Q: What does r2SCAN meta-GGA give for SiGe3O8 [No. 1]?
A: The highest zone-centre vibration of the computed cell is 1046 cm⁻¹ and the energy of mixing from SiO2 and GeO2 in the I-4 structure is 7.475 meV/atom.

Q: What does DFT (PBEsol) give for the yttrium chromium nitride Y2CrN [No. 166] (ε_biax = +1.5% in the (0001) plane)?
A: The volume is 19.1 Å³ per atom.

Task: estimate the DFT (PBEsol) result for SrPbFeBiO6 [No. 216] (remark: not the ground state; without LO-TO splitting).
Answer: highest zone-center phonon frequency 609 cm⁻¹

Q: What does r2SCAN meta-GGA give for C15 NbCr2 [Fd-3m] (-0.8% uniaxial strain along [001])?
A: The density is 7.926 g/cm³, the mean distance to the nearest neighbour is 2.576 Å, the shortest distance from Nb to its first shell of neighbours is 2.849 Å, the longest distance from Nb to its first shell of neighbours is 2.992 Å and the mean transverse strain is 0.328 %.
In the lab, unstrained NbCr2 (Fd-3m) shows a density of 7.7 g/cm³.

Q: What does HSE06 hybrid DFT give for NiRhF6 [R-3] (+2.4% biaxial strain in the (0001) plane, other dimensions held)?
A: The theoretical band gap is 2.08 eV.

Q: What does r2SCAN meta-GGA give for the scandium indium gallium nitride ScIn4GaN6 [No. 12]?
A: The theoretical smallest direct gap is 0.905 eV.

Task: estimate the vdW-DF-C09 result for the Fe-Rh-Cu compound FeRhCu4 [No. 38].
Answer: net magnetic moment 0.53 μB per atom

Task: estimate the SevenNet-l3i5 (machine-learned potential) result for CsLiGeF6 [No. 149] (ε_biax = -1.5% in the (0001) plane).
Answer: energy relative to the unstrained cell 1.362 meV/atom and mean in-plane stress, positive in tension -0.853 GPa

Task: estimate the r2SCAN meta-GGA result for LiSbO2 [C2/c].
Answer: lowest optical phonon at the zone centre (negative if imaginary) 112.8 cm⁻¹, mean electronic relative permittivity 3.644 and long-wavelength refractive index (mean over directions) 1.909

Task: estimate the r2SCAN+D3(BJ) result for AlSCl [No. 160] (remark: without LO-TO splitting).
Answer: highest zone-center phonon frequency 587 cm⁻¹

Task: estimate the r2SCAN meta-GGA result for Li2TlGaTe4 [I-4].
Answer: static dielectric constant 11.6

Q: What does r2SCAN meta-GGA give for the Sr-Rh compound Sr2Rh [No. 225] (remark: without LO-TO splitting)?
A: The highest zone-center phonon frequency is 125 cm⁻¹.

Task: estimate the HSE06 hybrid DFT result for the Cu-Pd-Sn compound CuPd2Sn [No. 225].
Answer: lowest optical phonon at the zone centre (negative if imaginary) 124.4 cm⁻¹

Task: estimate the PET-OMAD-S (machine-learned potential) result for the yttrium titanium aluminum carbide YTi2AlC [No. 123].
Answer: volume 16.8 Å³ per atom

Task: estimate the LAK result for the zirconium arsenide Zr2As [No. 139].
Answer: theoretical band gap 0.00 eV

Q: What does DFT-LDA give for the V-Ru compound V7Ru [No. 229]?
A: The theoretical band gap is 0.00 eV.

Q: What does r2SCAN+SOC give for In2Al4N3As3 [No. 156]?
A: The density of states within about 0.4 eV of the Fermi level is 0.060 states/eV per atom.

Task: estimate the PET-MAD-S 1.6 (machine-learned potential) result for Mg5S2Se3 [No. 44].
Answer: lowest optical phonon at the zone centre (negative if imaginary) 55.84 cm⁻¹

Q: What does r2SCAN meta-GGA give for Co3Ag2Al [C2/m]?
A: The theoretical band gap is 0.00 eV.

Q: What does AM05 give for the barium copper arsenide BaCuAs [No. 187]?
A: The formation energy is -0.74 eV per atom.

Task: estimate the r2SCAN meta-GGA result for the calcium magnesium arsenide CaMg5As4 [No. 164] (ε_biax = -3% in the (10-10) plane).
Answer: lowest optical phonon at the zone centre (negative if imaginary) 68.93 cm⁻¹

Task: estimate the TPSS result for AlB2-type ZrB2 [P6/mmm].
Answer: volume 10.2 Å³ per atom
In the lab, it shows a volume of 10.18 Å³/atom (diffraction).

Q: What does LC-ωPBE give for Ga2TeSSe [No. 9] (remark: doubtful: the cell and its end members may not have kept one structure)?
A: The energy of mixing from Ga2S2Se and Ga2Te2Se in the I41md structure is -1.407 meV/atom.

Q: What does HSE06 hybrid DFT give for the magnesium lutetium titanium oxide MgLu2TiO6 [No. 148]?
A: The theoretical smallest direct gap is 5.137 eV.

Task: estimate the PET-OMAD-S (machine-learned potential) result for Ba2CdC3N6 [No. 12].
Answer: volume 17.2 Å³ per atom

Task: estimate the PET-MAD-S 1.6 (machine-learned potential) result for the Ba-Cu-Au compound Ba8CuAu3 [No. 12].
Answer: formation energy -0.42 eV per atom

Task: estimate the LAK result for the strontium gallium oxide Sr2GaO4 [No. 139] (with the lattice vectors of Sr2AlO4).
Answer: theoretical band gap 0.00 eV

Q: What does DFT (PBEsol) give for Be2Zn3Se4Te [No. 160] (biaxially strained by -3% in the (11-20) plane, cell otherwise fixed)?
A: The lowest optical phonon at the zone centre (negative if imaginary) is 36.84 cm⁻¹.

Task: estimate the PBEsol+DMFT result for TiWCu [P4/nmm].
Answer: largest lasting moment of a d shell in the paramagnet 0.083 μB, largest instantaneous moment of a d shell 1.619 μB and mass enhancement of the quasiparticles 1.080

Task: estimate the DFT (PBEsol) result for Pb3SSe2 [P-3m1].
Answer: elastic constant C33 79.61 GPa, elastic constant C44 48.81 GPa, Poisson's ratio (Hill average) 0.265, longitudinal speed of sound in a polycrystal 3.443 km/s, transverse speed of sound in a polycrystal 1.947 km/s and elastic Debye temperature 213.6 K

Q: What does DFT (PBEsol) give for RaCu2Cl6 [Immm]?
A: The formation energy is -1.16 eV per atom.

Task: estimate the SevenNet-l3i5 (machine-learned potential) result for Y6Al2C [Fm-3m].
Answer: volume 25.3 Å³ per atom